{"compound": "BaTe3", "space_group": "C2/m", "method": "PBEsol+SOC", "remark": "doubtful: it includes the strain energy of another functional's geometry", "ΔHf [eV per atom]": -0.83}
{"compound": "Al3B4N7", "space_group": "#160", "system": "under 10 GPa", "method": "PET-OMat-S (machine-learned potential)", "volume per atom [Å3/atom]": 7.7}
{"compound": "BeSnPAs", "space_group": "#24", "method": "GGA-PBEsol", "harmonic average of the effective mass of holes over crystal directions [m₀]": 0.179, "VRH shear modulus G [GPa]": 46.65, "VRH Young's modulus [GPa]": 115.2, "isotropic Poisson ratio (VRH)": 0.235, "longitudinal sound velocity vl (polycrystalline) [km s⁻¹]": 5.358}
{"compound": "Sc2ZrTiCu8", "space_group": "#139", "method": "PET-OMat-S (machine-learned potential)", "min. optical phonon freq. at Γ (imag. as negative) [cm-1]": 44.81}
{"compound": "Ba2MgAu", "space_group": "#123", "method": "GGA-PBEsol", "remark": "without LO-TO splitting", "highest optical phonon frequency at Γ [cm-1]": 145}
{"compound": "Sn3Ge2Si", "space_group": "#119", "method": "GGA-PBEsol", "elastic modulus C44 [GPa]": 40.73, "isotropic Poisson ratio (VRH)": 0.253, "empirical Vickers hardness estimate [GPa]": 4.922, "longitudinal sound velocity vl (polycrystalline) [km s⁻¹]": 4.343, "polycrystalline transverse sound velocity [km s⁻¹]": 2.497, "θD from the mean sound velocity [K]": 271.8}
{"compound": "Na4ZnAs2", "space_group": "#166", "method": "TASK", "calculated electronic band gap [eV]": 2.23}
{"compound": "ordered PbSi0.25Ge0.75", "space_group": "#156", "system": "(10-10)-plane biaxial strain: -2.25%", "method": "optB88-vdW", "volume per atom [Å3/atom]": 32.1}
{"compound": "ordered Na0.5Li0.5O", "space_group": "#187", "method": "DFT-LDA", "min. optical phonon freq. at Γ (imag. as negative) [cm-1]": 163.9}
{"compound": "Zr4CN3", "space_group": "#65", "method": "r²SCAN", "DOS near EF (about ±0.2 eV) [states/eV per atom]": 0.291}
{"compound": "WRu3", "space_group": "#139", "method": "HSE", "ΔHf [eV per atom]": 0.01}
{"compound": "Ti2MoWGe4Si4", "space_group": "#21", "method": "LAK", "calculated electronic band gap [eV]": 0.00}
{"compound": "AgCuF6", "space_group": "#149", "system": "sheared by +1.2% between the [11-20] and [1-100] axes", "method": "WC", "net magnetization [μB per atom]": 0.00}
{"compound": "YSc2In3Te6", "space_group": "C2/m", "method": "r2SCAN+SOC", "volume per atom [Å3/atom]": 31.9}
{"compound": "BaWF6", "space_group": "Fm-3m", "system": "-1% uniaxial strain along [001]", "method": "GGA-PBEsol", "energy relative to the unstrained structure [meV atom⁻¹]": 0.785, "uniaxial stress (tension positive) [GPa]": -1.221}
{"compound": "SrIr3B2", "space_group": "#191", "method": "DFT-LDA", "DOS near EF (about ±0.2 eV) [states/eV per atom]": 0.172}
{"compound": "Hf2MoN3", "space_group": "#71", "method": "GGA-PBEsol", "remark": "without LO-TO splitting", "highest optical phonon frequency at Γ [cm-1]": 549}
{"compound": "Pb2ZnI6", "space_group": "#162", "method": "HSE06+D3", "min. optical phonon freq. at Γ (imag. as negative) [cm-1]": 10.76}
{"compound": "Mg3CaO4", "space_group": "Pmmm", "method": "SevenNet-0 (machine-learned potential)", "ΔHf [eV per atom]": -2.71}
{"compound": "wurtzite InAs", "method": "r2SCAN+rVV10+SOC", "volume per atom [Å3/atom]": 28.1, "experiment": "InAs (F-43m): volume = 27.79 Å³/atom (diffraction)"}
{"compound": "FeAlH6", "space_group": "#148", "method": "GGA-PBEsol", "min. optical phonon freq. at Γ (imag. as negative) [cm-1]": -175.2}
{"compound": "LuBS3", "space_group": "C2/m", "method": "r²SCAN", "volumetric mass density [g/cc]": 5.343, "average nearest-neighbour interatomic distance [angstrom]": 2.078, "unit cell dimension a [angstrom]": 10.75, "lattice constant b [angstrom]": 8.000, "unit-cell edge length c [angstrom]": 4.078, "angle between the a and c axes of the conventional cell [degrees]": 92.52}
{"compound": "SrTiPt", "space_group": "#129", "method": "MS0", "volume per atom [Å3/atom]": 25.0}
{"compound": "HfZrZn2Cu2Al2", "space_group": "#115", "method": "HSE12s", "calculated electronic band gap [eV]": 0.00}